First-principles data

We ran GW (G0W0@PBE) on cubic perovskite CsCaF3 (space group Pm-3m) and found that its computed smallest direct gap is 10.53 eV.

We ran GW (G0W0@PBE) on wurtzite aluminum nitride (space group P63mc, hexagonal) (10 GPa) and found that its computed smallest direct gap is 6.244 eV. Experiment gives AlN (wurtzite, P63mc) at ambient pressure a band gap of 6.2 eV (300 K, direct).

When CsK2Sb (space group Fm-3m) is calculated with hybrid DFT (HSE06), the computed smallest direct gap is 1.749 eV. Experiment gives it a band gap of 1.0 eV.

We ran GW (G0W0@PBE) on rutile SnO2 (space group P42/mnm) (-3% biaxial strain in the (001) plane) and found that its computed smallest direct gap is 2.696 eV. Measurements on SnO2 (P42/mnm) find a band gap of 3.6 eV (n-type).

We ran DFT (PBE) on trigonal Bi2SrO6 (space group P-31m, trigonal) and found that its computed smallest direct gap is 1.436 eV.

We ran GW (G0W0@PBE) on 3C-silicon carbide (9 GPa) and found that its computed smallest direct gap is 5.687 eV. In the lab, SiC (cubic, F-43m) at ambient pressure shows a smallest direct gap of 6.0 eV (300 K).

When tetragonal CaC2 (calcium carbide) (space group I4/mmm, tetragonal) is calculated with DFT (PBE), the computed smallest direct gap is 2.379 eV.

When half-Heusler BiNiSc is calculated with hybrid DFT (HSE06), the computed smallest direct gap is 1.389 eV.

We ran HSE06@PBE on trigonal B2NP (space group P3m1, trigonal) and found that its computed smallest direct gap is 1.827 eV.

When wurtzite gallium nitride (space group P63mc, hexagonal) ((0001) biaxial strain, ε = -3%) is calculated with GW (G0W0@PBEsol), the computed smallest direct gap is 3.259 eV. When unstrained GaN (hexagonal, P63mc) is measured, the band gap is 3.44 eV (298 K).

We ran WC on rocksalt calcium sulfide (space group Fm-3m, cubic) (+2% axial strain in the [001] direction) and found that its computed smallest direct gap is 2.982 eV. Experimentally, unstrained CaS (NaCl structure, Fm-3m) has a smallest direct gap of 5.34 eV (2 K, at X).

When tetragonal BaO2 (space group I4/mmm) is calculated with GW (G0W0@PBE), the computed smallest direct gap is 3.896 eV.

When zincblende gallium arsenide (space group F-43m, cubic) ((001) biaxial strain, ε = -4.5%) is calculated with PBE+D3, the computed smallest direct gap is 0.685 eV. As measured, unstrained GaAs (F-43m) has a band gap of 1.5 eV (300 K).

When half-Heusler NiScSb is calculated with WC, the computed smallest direct gap is 1.302 eV.

We ran hybrid DFT (HSE06) on wurtzite CdSe (space group P63mc) (at 3 GPa) and found that its computed smallest direct gap is 1.439 eV. As measured, CdSe (P63mc) at ambient pressure has a band gap of 1.74 eV (300 K).

We ran GW (G0W0@PBE) on rocksalt sodium bromide and found that its computed smallest direct gap is 6.761 eV. In the lab, NaBr (Fm-3m) shows a band gap of 7.5 eV (NaCl structure).

We ran HSE06@PBE on w-BN (space group P63mc) (at 4 GPa) and found that its computed smallest direct gap is 10.04 eV. As measured, BN (hexagonal (layered), P63/mmc) has a smallest direct gap of 6.42 eV (film, 300 K, photocurrent excitation spectroscopy).

We ran hybrid DFT (HSE06) on vacancy-ordered double perovskite rubidium hexachloroplatinate and found that its computed smallest direct gap is 3.258 eV.

When cubic NiHfGe (space group F-43m, cubic) is calculated with GW (G0W0@PBE), the computed smallest direct gap is 2.025 eV.

When chalcopyrite-type LiPN2 (20 GPa) is calculated with PBE0@PBE, the computed smallest direct gap is 6.333 eV.

We ran GW (G0W0@PBEsol) on rutile germanium dioxide (space group P42/mnm, tetragonal) ((001) biaxial strain, ε = +0.5%) and found that its computed smallest direct gap is 3.586 eV. When unstrained GeO2 (rutile, P42/mnm) is measured, the band gap is 4.6 eV (single crystal, spectroscopic ellipsometry).

When rhombohedral ZrSiC2 (space group R3m, rhombohedral) (+0.75% axial strain in the [0001] direction) is calculated with HSE06@PBE, the computed smallest direct gap is 1.767 eV.

We ran HSE06@PBE on tetragonal SnGeO4 (space group I-4m2, tetragonal) and found that its computed smallest direct gap is 3.615 eV.

When trigonal CaTa2O6 (calcium metatantalate) (space group P-31m, trigonal) is calculated with DFT (PBEsol), the computed smallest direct gap is 4.174 eV.

When GaAl2P3 (space group I-4m2) is calculated with GW (G0W0@PBEsol), the computed smallest direct gap is 2.568 eV.

When trigonal Au3CsSe2 (space group P-3m1, trigonal) is calculated with DFT (r2SCAN), the computed smallest direct gap is 2.515 eV.

We ran GW (G0W0@PBE) on hexagonal AuYO2 (space group P63/mmc, hexagonal) and found that its computed smallest direct gap is 3.699 eV.

When AlBNAs (space group R3m) is calculated with hybrid DFT (HSE06), the computed smallest direct gap is 1.503 eV.

When rock-salt CsF (space group Fm-3m) (at 6 GPa) is calculated with GW (G0W0@PBE), the computed smallest direct gap is 8.160 eV.

We ran DFT (PBE) on tetragonal Al2GaInN4 (space group I-4, tetragonal) and found that its computed smallest direct gap is 2.111 eV.

We ran HSE06@PBE on CaCd2As2 (space group P-3m1) (on the lattice of CaZn2As2) and found that its computed smallest direct gap is 1.269 eV.

When rock-salt BaSe (space group Fm-3m) (at 4 GPa) is calculated with DFT (PBE), the computed smallest direct gap is 1.929 eV. Measurements on BaSe (NaCl type, Fm-3m) at ambient pressure find a smallest direct gap of 3.66 eV (single crystal, 2 K, direct gap at X point).